First-principles data

With r2SCAN+D3(BJ), we obtain for CoRhO4 (P2/m) a magnetization M of 0.3 μB/atom.

Calculations on LaN (I-43m, no. 217) with SOGGA yield an enthalpy of formation of -1.1 eV/atom. As measured, LaN (Fm-3m) has a formation enthalpy of -72 kcal/mol (298 K).

Calculations on HfPdCuIn (F-43m, no. 216) (biaxially strained by +1.5% in the (110) plane) with LDA (VWN) yield a near-Fermi-level density of states (DOS, window half-width ≈ 0.2 eV) of 0.407 states/eV per atom and an average electron speed at the Fermi level of 5.051 10⁵ m/s.

With DFT-r2SCAN, we obtain for HgSnSe (Cmme, no. 67) a near-Fermi-level density of states (DOS, window half-width ≈ 0.2 eV) of 0.119 states/eV per atom.

Calculations on HfTiIr2Ag2Ga2 (P-4m2, no. 115) with DFT-HSE06 yield a near-Fermi-level density of states (DOS, window half-width ≈ 0.2 eV) of 0.512 states/eV per atom.

With PET-OMat-S (machine-learned potential), we obtain for NaBC (P-6m2, no. 187) a modulus of rigidity (Hill average) of 105.8 GPa, a Hill Young's modulus EH of 252.1 GPa, a stiffness matrix element C11 of 467.3 GPa, a stiffness matrix element C12 of 75.13 GPa, a stiffness matrix element C13 of 7.14 GPa and a stiffness matrix element C33 of 216.9 GPa.

With AM05, we obtain for TaTi2W3C3 (P3m1, no. 156) (remark: doubtful: it includes the strain energy of another functional's geometry) an enthalpy of formation of -0.5 eV/atom.

With PBEsol+DMFT, we obtain for MoIr2Zn (Cmmm, no. 65) a maximum PM-phase persistent d-shell moment of 0.088 Bohr magnetons, a maximum equal-time d-shell moment of 1.752 Bohr magnetons and a quasiparticle mass enhancement factor m*/mb of 1.042.

With DFT-PBEsol, we obtain for BaAgI2Br (C2, no. 5) an average high-frequency dielectric constant of 4.475 and a static refractive index n(0) averaged over directions of 2.115.

Calculations on Mg2GaPN4 (Pmn21, no. 31) with DFT-r2SCAN yield a static relative permittivity of 9.

Calculations on AgInTe2 (I-42d) (+1.5% uniaxial strain along [110]) with DFT-r2SCAN yield a volume of 34 Å3/atom. As measured, unstrained AgInTe2 (I-42d) has a volume of 33.02 Å³/atom (diffraction).

Calculations on Ga3AlP2N2 (Amm2, no. 38) with DFT-HSE06 (remark: doubtful: it includes the strain energy of another functional's geometry) yield an enthalpy of formation of -0.4 eV/atom.

Calculations on Au2In5Sn3 (P1) with HISS (remark: doubtful) yield a near-Fermi-level density of states (DOS, window half-width ≈ 0.4 eV) of 0.329 states/eV per atom and a mixing energy relative to AuSn4 and AuIn4 in the Ccce structure of -16.16 meV atom⁻¹.

With DFT-HSE06, we obtain for BaPt2In2 (I4/mmm, no. 139) a theoretical bandgap of 0.0 eV.

Calculations on Sr2AsBr (R-3m, no. 166) (biaxially strained by +3.6% in the (0001) plane) with PET-OMAD-S (machine-learned potential) yield an energy relative to the unstrained structure of 15.16 meV atom⁻¹ and an average of the two in-plane principal stresses (tension taken as positive) of 2.095 GPa.

With DFT-PBEsol, we obtain for Li2ZnSnS4 (I-42m, no. 121) (remark: doubtful) a reciprocal of the direction-averaged inverse hole effective mass of 0.571 m₀.

With DFT-HSE06, we obtain for ScAgTe2 (R3m, no. 160) an enthalpy of formation of -1.0 eV/atom.

Calculations on CaCdSi (P4/nmm, no. 129) with DFT-HSE06 yield a near-Fermi-level density of states (DOS, window half-width ≈ 0.4 eV) of 0.144 states/eV per atom.

Calculations on Be2PN3 (Cmc21, no. 36) (+0.75% [001] uniaxial strain) with r2SCAN+D3(BJ)-ATM (remark: without LO-TO splitting) yield an ω_max(Γ) of 1030 1/cm.

With DFT-PBEsol, we obtain for VZn3 (Fm-3m, no. 225) a theoretical bandgap of 0.0 eV.

Calculations on Pb4PtS4Se (R-3m, no. 166) with DFT-r2SCAN yield a volume of 24 Å3/atom.

With DFT-PBEsol, we obtain for Cs2LiInI4 (P2/m) a theoretical bandgap of 2.3 eV.

Calculations on Ta2CrMn2Re (C2/m, no. 12) with AM05 yield a near-Fermi-level density of states (DOS, window half-width ≈ 0.2 eV) of 1.199 states/eV per atom, a DOS spin polarization near EF of 9.67 % and a maximum spin magnetic moment on a single atom of 1.293 Bohr magnetons.

With HLE17, we obtain for MgBePH (P3m1, no. 156) an effective mass of electrons of 0.35 m₀.

Calculations on HgZn3S2Te2 (R3m, no. 160) with DFT (LDA) yield a volume of 24 Å3/atom.

Calculations on WTiGe2 (P-6m2, no. 187) with DFT-r2SCAN yield a near-Fermi-level density of states (DOS, window half-width ≈ 0.2 eV) of 0.506 states/eV per atom, an average electron speed at the Fermi level of 4.382 10⁵ m/s, an orientationally averaged unscreened plasma frequency of 4.782 eV, a free-carrier plasma energy in the ab plane of 5.237 eV, a bare c-axis plasma frequency ωp,c of 3.710 eV and a bulk resistivity × MFP, directional mean of 12.46 10⁻¹⁶ Ω m².

Calculations on CsRbLi4BiSb (Pmm2, no. 25) with DFT-r2SCAN yield a volume of 32 Å3/atom.

With DFT (LDA), we obtain for WRh3 (Pm-3m, no. 221) an enthalpy of formation of -0.2 eV/atom.

Calculations on Ag2HgSnSTe3 (Cm) with DFT-PBEsol yield a modulus of rigidity (Hill average) of 13.44 GPa, a Hill Young's modulus EH of 36.71 GPa, a Poisson's ratio from the Hill-averaged bulk and shear moduli of 0.366, an aggregate compressional wave velocity VP of 3.125 km s⁻¹, a transverse acoustic velocity vT in polycrystalline form of 1.438 km s⁻¹ and a ΘD (elastic) of 154.7 K.

Calculations on YCuTe2 (P3m1, no. 156) with M11 yield a theoretical Eg^dir of 6.734 eV.

With HSEsol, we obtain for TiMo2CN2 (Cm, no. 8) a near-Fermi-level density of states (DOS, window half-width ≈ 0.2 eV) of 0.092 states/eV per atom.

With DFT-PBEsol, we obtain for ScInAl2N4 (R3m) (+1.5% biaxial strain in the (0001) plane) an energy relative to the unstrained structure of 7.022 meV atom⁻¹ and an average of the two in-plane principal stresses (tension taken as positive) of 7.525 GPa.